Simulation summary

According to HSE06 hybrid DFT, TaTiGeSi₃ [C2] has a V/N of 14.6 Å3/atom.
At the DFT (PBEsol) level, CuGe2Sb3 [Cm] shows a V/N of 27.4 Å3/atom.
At the r2SCAN meta-GGA level, InAl₂BN₄ [P-42m] ((001) in-plane biaxial strain of +1%) shows a V/N of 10.4 Å3/atom.
According to MACE-MPA-0 (machine-learned potential), Y₃LuO₆ [P3m1] has a V/N of 13.6 Å3/atom.
At the r2SCAN-L level, CaLi₂In [Fm-3m] shows a V/N of 21.7 Å3/atom.
At the DFT-LDA level, Mo2NbSb [P42/mmc] shows a V/N of 16.5 Å3/atom.
According to PET-OMat-S (machine-learned potential), Fe₃GaSi₂ [P4/mmm] has a V/N of 11.0 Å3/atom.
At the HSE12s level, Au₂AgZn [P4/mmm] shows a V/N of 16.8 Å3/atom.
According to rSCAN, Ta₂NbRu [Fm-3m] has a V/N of 16.6 Å3/atom.
According to r2SCAN meta-GGA, Hf₂CrN [P-3m1] has a V/N of 15.5 Å3/atom.
At the DFT (PBEsol) level, Mg4Cd2Te3S3 [P1] shows a V/N of 28.0 Å3/atom.
At the r2SCAN meta-GGA level, Zr2Ru3GeSi3 [Amm2] shows a V/N of 15.5 Å3/atom.
According to PET-OMAD-S (machine-learned potential), Cd5S3SeTe [Imm2] has a V/N of 27.1 Å3/atom.
According to DFT (PBEsol), AgAlTe2 [Pmn21] (-0.8% biaxial strain in the (100) plane) has a V/N of 29.9 Å3/atom. As measured, unstrained AgAlTe2 (I-42d) has a volume of 29.31 Å³/atom (diffraction).
At the BEEF-vdW level, SnGeAs₂Se₂ [Pnna] shows a V/N of 31.4 Å3/atom.
At the r2SCAN meta-GGA level, LaYInZn [F-43m] shows a V/N of 27.0 Å3/atom.